We ran GW (G0W0@PBEsol) on a neutral sulfur monovacancy (V_{S}) (site 1 of 2) in hexagonal cadmium sulfide (P63mc) (supercell of 32 atoms) and found that its calculated widest band gap in the vicinity of the Fermi level is 1.647 eV and its calculated occupied-unoccupied gap is 1.647 eV. When undoped CdS (phase not stated) is measured, the band gap is 2.42 eV (direct, bulk). When K2NaInP2 (C2/c) is calculated with HSEsol, the calculated widest band gap in the vicinity of the Fermi level is 1.822 eV and the calculated occupied-unoccupied gap is 1.822 eV. When a neutral chromium monovacancy (V_{Cr}) in monoclinic Ca2CrTaO6 (calcium chromium tantalum oxide) (C2/m) (supercell of 40 atoms) is calculated with DFT-r2SCAN (remark: not the ground state; doubtful), the calculated widest band gap in the vicinity of the Fermi level is 1.261 eV. We ran DFT-HSE06 on rhombohedral ordered In0.5Ga0.5P (R-3m) and found that its calculated widest band gap in the vicinity of the Fermi level is 0.605 eV and its calculated occupied-unoccupied gap is 0.605 eV. In experiments on In0.5Ga0.5P (alloy, F-43m), the band gap is 1.9 eV (298 K, direct, disordered, lattice-matched to GaAs, spectroscopic ellipsometry). We ran DFT-PBEsol on substitutional oxygen on the chlorine site (O_{Cl}) in double perovskite cesium sodium bismuth chloride (1 of 18 replaced) and found that its calculated widest band gap in the vicinity of the Fermi level is 3.038 eV and its calculated occupied-unoccupied gap is 0.195 eV. In the lab, undoped Cs2NaBiCl6 (Fm-3m) shows an optical gap of 3.42 eV (UV-vis absorption). We ran DD-PBE0+SOC on BiGaO3 (Pnma) and found that its calculated widest band gap in the vicinity of the Fermi level is 3.367 eV and its calculated occupied-unoccupied gap is 3.367 eV. We ran r²SCAN+rVV10 on substitutional tantalum on the yttrium site (Ta_{Y}) in 2H-YCuO2 (P63/mmc) (1 of 8 replaced) (remark: doubtful: the moment doesn't fit the electron count, so bands are partly filled on this k-mesh) and found that its calculated widest band gap in the vicinity of the Fermi level is 1.758 eV and its calculated occupied-unoccupied gap is 0.000 eV. Experimentally, undoped YCuO2 (phase not stated) has an optical gap of 3.5 eV. When As substituting for Ir in Cs2KIrBr6 (Fm-3m) (1 in 4) is calculated with SCAN0, the calculated widest band gap in the vicinity of the Fermi level is 4.117 eV and the calculated occupied-unoccupied gap is 4.117 eV.